Zn₄BeS₅ (I-4m2, #119)
functional: DFT-HSE06
net spin moment: 0.00 μ_B/atom

RbNa₂CoV₂O₈ (P-3m1, #164)
functional: DFT-HSE06
calculated smallest direct gap: 4.04 eV
calculated electronic band gap Eg with SOC included: 3.93 eV

Ag2ZnSiTe4 (I-42m)
functional: r2SCAN+rVV10
net spin moment: 0.00 μ_B/atom

ZrB₂ (I4₁/amd, #141)
functional: DFT-r2SCAN
bulk modulus B0: 246 GPa
experiment: ZrB2 (AlB2 type, P6/mmm): bulk modulus = 215 GPa

InWO₄ (Pnma, #62), compare: mixture
functional: RPBE against the same mixture relaxed again
RPBE formation energy with respect to the mixture of competing phases: -83 meV per atom

BaGa₂Si₄ (Cmc2₁, #36)
functional: DFT-r2SCAN
E_f: -0.28 eV/atom

TlBa₂NbO₆ (R-3, #148), carriers: electrons
functional: HSE06 with spin-orbit coupling where it matters, at 300 K
conduction-band DOS effective mass from HSE06: 0.74 m_e

hexagonal MgB₂
functional: DFT-r2SCAN
net transport spin polarization along the majority-spin direction: 0.00 %
lowest plasma frequency ωp along any direction: 6.74 eV
maximum plasma frequency over all directions: 7.29 eV
bulk resistivity times mean free path, ρ0λ: 9.3 10⁻¹⁶ Ω m²
ρ0λ along the optimal transport axis: 8.6 10⁻¹⁶ Ω m²
resistivity times electron mean free path along the axis where the product is largest: 11.2 10⁻¹⁶ Ω m²

anatase TiO2 (I41/amd)
functional: DFT-HSE06
calculated VBM–CBM gap: 3.71 eV
experiment: band gap = 3.27 eV (anatase, powder, UV-Vis diffuse reflectance)

rock-salt MgS (Fm-3m, #225)
functional: DFT-r2SCAN
E_f: -1.68 eV/atom
experiment: formation enthalpy = -346 kJ/mol (rock salt)

RbAlV₃O₈ (Cm, #8)
functional: r2SCAN+U
shear modulus: 75 GPa
Young's modulus (Y): 195 GPa

Mg₂Cu₂SnGe(110) surface (P-4m2, #115)
functional: r2SCAN+rVV10
surface energy: 1.26 J m-2

purple plague (AuAl₂) (Fm-3m, #225), (111) surface plane
functional: DFT-r2SCAN
vacuum work function: 4.50 eV

Rb₆Ag₃O₂ (P321, #150)
functional: r2SCAN+rVV10
net spin moment: 0.00 μ_B/atom

CaAl2O4 (P21/m)
functional: r2SCAN, of the electrons alone, at long wavelengths
birefringence magnitude: 0.052
refractive index (RI): 1.732
experiment: CaAl2O4 (P21/c): size of the birefringence = 0.02 (single crystal, at 589 nm), refractive index = 1.643 (at 589 nm, single value)

VWO₄ (Pc, #7)
functional: r2SCAN+U
average volume per atom: 12.3 Å³ per atom

Ti₃Cu(221) surface (Pm-3n, #223)
functional: DFT-PBEsol
vacuum work function: 3.72 eV

MgBr2·6H2O (C2/m), gap: G0W0
functional: the Bethe-Salpeter equation (on r2SCAN's bands, from G0W0's gap)
calculated energy of the lowest optically active exciton (with Eg from G0W0): 6.63 eV

calcium-intercalated graphite (CaC₆)
functional: DFT-r2SCAN
calculated density: 2.58 g/cm³
energy above the lowest-energy combination of other phases: 35 meV per atom
cohesive energy of the solid: 6.89 eV/atom
density of states at the Fermi level: 0.20 per eV per atom

Sn2O3 (R-3)
functional: DFT-HSE06
calculated smallest direct gap: 3.50 eV
calculated electronic band gap Eg with SOC included: 3.20 eV

K₃TlF₆ (P2₁/c, #14)
functional: DFT-HSE06
calculated VBM–CBM gap: 5.82 eV

K₄Dy₃BiSe₈ (R-3m, #166)
functional: Meep, on r2SCAN with the gap of HSE06
wire grid polarizer contrast ratio at 193 nm: 35.7 dB
optical transmission through the wire-grid polarizer (WGP) at 193 nm: 27 %

NbMoO₅ (Cm, #8), temperature: 300
functional: Boltzmann equation in r2SCAN+U
remark: without scattering by spins
directionally averaged κL at 300 K (BTE, r2SCAN+U): 10.15 W/(m·K)
r2SCAN+U phonon thermal conductivity at 300 K in the direction of poorest heat conduction: 8.27 W/(m·K)
κL,max/κL,min (r2SCAN+U, 300 K): 1.6

BaSnTeO6 (P312), (0001) surface
functional: DFT-r2SCAN
valence band maximum below the vacuum level: 4.53 eV

MgSb₂Te₄ (R-3m, #166)
functional: DFT-HSE06
calculated VBM–CBM gap: 0.77 eV

BiAs (Pnma, #62)
functional: DFT-r2SCAN
shear modulus: 14 GPa
Young's modulus (Y): 36 GPa

LiCa4GaAs4 (P21)
functional: DFT-r2SCAN
calculated density: 3.70 g/cm³
energy above the lowest-energy combination of other phases: -1 meV per atom
cohesive energy of the solid: 3.64 eV/atom

GeWO₄ (P2₁3, #198)
functional: r2SCANh, of the electrons alone, at long wavelengths
birefringence magnitude: 0.000
refractive index (RI): 1.903

Cu₂CdSiTeSe₃ (Cm, #8)
functional: DFT-r2SCAN
bulk modulus B0: 63 GPa

ZnBiAs (P4₁2₁2, #92)
functional: DFT-r2SCAN
E_f: -0.05 eV/atom

Ga4Al5 (R-3m), spin-orbit: if heavy
functional: r2SCAN with the coupling to phonons
γ (r2SCAN, with SOC correction if any): 12.95 mJ/(mol K²)

Fe₄Ni₃(221) surface (P-1, #2)
functional: DFT-r2SCAN
surface energy: 2.29 J m-2